* monoclinic As₃GaIn₄P₂ (space group C2, monoclinic), (100) face, d_slab = 14.0 Å: hybrid DFT (HSE06) theoretical E_gap 1.43 eV
* tetragonal InPt₄Sr₂Zn₃ (space group P4̄m2, tetragonal): DFT (r2SCAN) lattice parameter a 4.307 Å, c lattice constant 10.90 Å
* LaNiO3 (space group Imma): DFT (r2SCAN) lattice parameter a 5.386 Å, b-axis lattice constant 7.633 Å, c lattice constant 5.479 Å
* tetragonal Ag₉Cu (space group P4/mmm, tetragonal), (110) face, d_slab = 6.1 Å: DFT-PBEsol mean density of states in a window of roughly ±0.2 eV centred on E_F 0.279 states/eV per atom
* hexagonal InPb₃Zr₅ (space group P6₃/mcm, hexagonal), substitutional Hg on the In site (HgIn), sublattice concentration 1/4: AM05 (remark: doubtful: it includes the strain energy of another functional's geometry) substitutional energy 0.02 eV
* monoclinic AgF₄Pd (space group P2₁/c, monoclinic): SevenNet-l3i5 (machine-learned potential) B_0 37 GPa
* tetragonal Ga₁₁Ti₅ (space group P4mm, tetragonal): MS-PBEl (remark: doubtful: it includes the strain energy of another functional's geometry) ΔE_f -0.46 eV atom⁻¹
* tetragonal Fe₄Si₃Ti (space group P4/mmm, tetragonal), substitutional N on the Si site (NSi) (site 3 of 3), sublattice concentration 1/12: DFT (r2SCAN) substitutional energy 3.30 eV
* Pd (space group Fm-3m), (111) surface, 4.5 Å film: DFT-PBEsol electron work function 5.36 eV; vs expt.: work function = 5.55 eV ((111) face)
* NiPt₅, thin film exposing the (010) face, ~12 Å thick: DFT-PBEsol theoretical E_gap 0.00 eV
* Ta2VO6 (space group P-31m), (11-20) surface, 5.2 Å film: hybrid DFT (HSE06) CBM depth below vacuum 4.06 eV
* Pt3Cu2Al10 (space group I4/mmm), neutral H interstitial, 30-atom cell: r²SCAN-L mean density of states in a window of roughly ±0.4 eV centred on E_F 0.340 states/eV per atom
* rhombohedral MgPdSrZn (space group R3m, rhombohedral), neutral Pd-on-Mg antisite defect (PdMg), 32-atom supercell, elemental reference states: PET-OMAD-S (machine-learned potential) E_f -0.39 eV
* cubic FeIrV₆ (space group Pm3̄, cubic): PET-OMat-S (machine-learned potential) B_0 221 GPa
* BaCu2InS4 (space group I-42m), neutral In-on-Ba antisite, 32-atom cell: DFT (LDA) (remark: doubtful: the average over energy may be far from the value at the Fermi level itself, and can even change the other way) mean density of states in a window of roughly ±0.4 eV centred on E_F 0.351 states/eV per atom
* cubic CuSn₂ (space group Fm3̄m, cubic), (111) face, d_slab = 18.5 Å: OFR2 (remark: doubtful: it includes the strain energy of another functional's geometry) surface energy σ 0.56 J m-2
* tetragonal Au₂Ba₄O₈Sr (space group I4/mmm, tetragonal), substitutional La on the Ba site (LaBa), sublattice concentration 1/12: optPBE-vdW (remark: doubtful: it includes the strain energy of another functional's geometry) substitutional energy -1.66 eV
* PbSnSeTe (space group P2/m), neutral Sn vacancy, 32-atom cell: hybrid DFT (HSE06) theoretical largest E_g near the Fermi energy 0.331 eV, theoretical gap between the highest occupied and lowest unoccupied levels 0.000 eV
* tetragonal As₂NiSrTi (space group I4̄m2, tetragonal): DFT-PBEsol cell volume per atom 19.5 Å3/atom
* monoclinic Ge₂Hf₂Pt (space group C2/m, monoclinic), substitutional Fe on the Pt site (FePt), 16.7% Fe-doped: rev-vdW-DF2 mean density of states in a window of roughly ±0.4 eV centred on E_F 0.426 states/eV per atom
* monoclinic Pt₄Sn (space group C2/c, monoclinic): DFT (LDA) mean density of states in a window of roughly ±0.4 eV centred on E_F 0.601 states/eV per atom
* Rb2AsOF5 (space group I4mm), neutral Rb vacancy, 36-atom cell, from the pure elements: hybrid DFT (HSE06) (remark: doubtful: it includes the strain energy of another functional's geometry) E_f 5.98 eV
* monoclinic Mo₂S₆Se₂TaV (space group Pm, monoclinic): r²SCAN+D3(BJ) cell volume per atom 18.8 Å3/atom
* cubic GaLiSi (space group F4̄3m, cubic), (110) face, d_slab = 4.1 Å: DFT (LDA) electron work function 3.70 eV
* hexagonal N₂ScTa (space group P6₃/mmc, hexagonal), substitutional Sb on the Sc site (SbSc), sublattice concentration 1/8: DFT (r2SCAN) mean density of states in a window of roughly ±0.4 eV centred on E_F 0.043 states/eV per atom
* perovskite LaO₃Ti (space group Pnma, orthorhombic): hybrid DFT (HSE06) mean density of states in a window of roughly ±0.4 eV centred on E_F 0.325 states/eV per atom
* MgLaNO (space group Pmc21), neutral O vacancy, 32-atom cell, from the pure elements: vdW-DF2 (remark: doubtful: it includes the strain energy of another functional's geometry) E_f 6.55 eV
* trigonal Al₅Co (space group P3̄m1, trigonal), substitutional Ge on the Al site (GeAl) (site 2 of 3), sublattice concentration 1/20: DFT (r2SCAN) mean density of states in a window of roughly ±0.4 eV centred on E_F 0.444 states/eV per atom, spin polarisation in the vicinity of the Fermi level -19.76 %, total spin moment m_s of the cell 2.996 μB, max. atomic spin moment m_s 0.995 μB
* monoclinic Au₂Cu₇Ti (space group C2/m, monoclinic): DFT (r2SCAN) (remark: doubtful) enthalpy of mixing ΔH_mix from the C2/m end members TiAu₉ and TiCu₉ -19.73 meV/atom
* tetragonal CuMg₄Rh (space group I422, tetragonal): PET-MAD-S 1.6 (machine-learned potential) cell volume per atom 17.9 Å3/atom
* cubic NiPdSnTi (space group F4̄3m, cubic): PET-OMat-S (machine-learned potential) (remark: without LO-TO splitting) highest phonon wavenumber at q = 0 (without LO–TO splitting) 186 cm⁻¹
* tetragonal Cl₄Cs₂Mg (space group I4/mmm, tetragonal), (100) face, d_slab = 12.6 Å: hybrid DFT (HSE06) surface energy σ 0.18 J m-2